DFT results

Fe$_2$NbMg (Fm$\bar{3}$m, No. 225); r²SCAN; cell parameter a 6.242 angstrom; theoretical density 6.253 g/cm3; average nearest-neighbor distance ⟨d$_{NN}$⟩ 2.703 angstrom
TiZrSnBaO$_6$ (P4mm, No. 99); r²SCAN; cell parameter a 3.982 angstrom; lattice constant c 8.845 angstrom; theoretical density 5.816 g/cm3; average nearest-neighbor distance ⟨d$_{NN}$⟩ 2.079 angstrom; shortest Ti–neighbor distance in the first coordination shell 1.774 angstrom; maximum distance from Ti to its first-shell neighbors 2.158 angstrom
CH$_2$ClI (Pna2$_1$, No. 33); r2SCAN+D3(BJ); cell parameter a 8.005 angstrom; b 4.648 angstrom; lattice constant c 21.27 angstrom; theoretical density 2.961 g/cm3; average nearest-neighbor distance ⟨d$_{NN}$⟩ 1.435 angstrom; shortest Cl–neighbor distance in the first coordination shell 1.768 angstrom; vs experimental value: a = 7.967, b = 4.87, c = 21.351 Å (180 K, diffraction, on the paper's own axes)
Pt$_2$VSe$_3$Te$_3$ (P3m1, No. 156); r2SCAN+D3(BJ); cell parameter a 3.842 angstrom; lattice constant c 16.12 angstrom; theoretical density 8.550 g/cm3; average nearest-neighbor distance ⟨d$_{NN}$⟩ 2.594 angstrom
CoPtNi2Si5 (P3m1); r²SCAN; cell parameter a 3.732 angstrom; lattice constant c 9.921 angstrom; theoretical density 7.103 g/cm3; average nearest-neighbor distance ⟨d$_{NN}$⟩ 2.297 angstrom
Sc4RuRh (I422), at 4 GPa; r²SCAN; cell parameter a 6.288 angstrom; lattice constant c 5.819 angstrom; theoretical density 5.540 g/cm3; average nearest-neighbor distance ⟨d$_{NN}$⟩ 2.735 angstrom; Rh-site bond length averaged over the 10 nearest neighbours 2.770 angstrom
stannite CdCu$_2$GeSe$_4$; r²SCAN; cell parameter a 5.777 angstrom; lattice constant c 11.08 angstrom; theoretical density 5.639 g/cm3; average nearest-neighbor distance ⟨d$_{NN}$⟩ 2.440 angstrom; vs experimental value: a = 5.747 Å (α, stannite type), density = 5.45 g/cm³ (α, stannite type)
orthorhombic BeSiN$_2$, under biaxial strain of -0.75% in the (001) plane; HSE; cell parameter a 4.924 angstrom; b 5.685 angstrom; lattice constant c 4.670 angstrom; theoretical density 3.308 g/cm3; average nearest-neighbor distance ⟨d$_{NN}$⟩ 1.731 angstrom; shortest Si–neighbor distance in the first coordination shell 1.725 angstrom; vs experimental value: BeSiN2 (Pna21): a = 2.869, c = 4.668 Å (mean value; basic cell, superstructure ignored, on the paper's own axes); unstrained BeSiN2 (Pna21): density = 3.24 g/cm³ (298 K, X-ray)
Cr$_{10}$WRe (P$\bar{1}$, No. 2), under biaxial strain of +1% in the (001) plane; r²SCAN; cell parameter a 4.833 angstrom; b 5.845 angstrom; lattice constant c 6.277 angstrom; theoretical density 10.07 g/cm3; average nearest-neighbor distance ⟨d$_{NN}$⟩ 2.475 angstrom; shortest Re–neighbor distance in the first coordination shell 2.538 angstrom
CrV$_2$Si$_6$ (C222, No. 21), under biaxial strain of +1% in the (100) plane; r²SCAN; cell parameter a 4.459 angstrom; b 7.869 angstrom; lattice constant c 6.364 angstrom; theoretical density 4.796 g/cm3; average nearest-neighbor distance ⟨d$_{NN}$⟩ 2.474 angstrom; shortest Si–neighbor distance in the first coordination shell 2.466 angstrom
Al$_5$Ga$_3$N$_7$P (P3m1, No. 156); r²SCAN; cell parameter a 3.203 angstrom; lattice constant c 21.05 angstrom; theoretical density 4.200 g/cm3; average nearest-neighbor distance ⟨d$_{NN}$⟩ 1.936 angstrom
Sn$_4$S$_5$Se$_2$Te (P3m1, No. 156), -0.75% axial strain in the [11$\bar{2}$0] direction; r2SCAN+D3(BJ); cell parameter a 3.750 angstrom; lattice constant c 24.55 angstrom; theoretical density 5.138 g/cm3; average nearest-neighbor distance ⟨d$_{NN}$⟩ 2.631 angstrom; shortest Sn–neighbor distance in the first coordination shell 2.587 angstrom; maximum distance from Sn to its first-shell neighbors 2.883 angstrom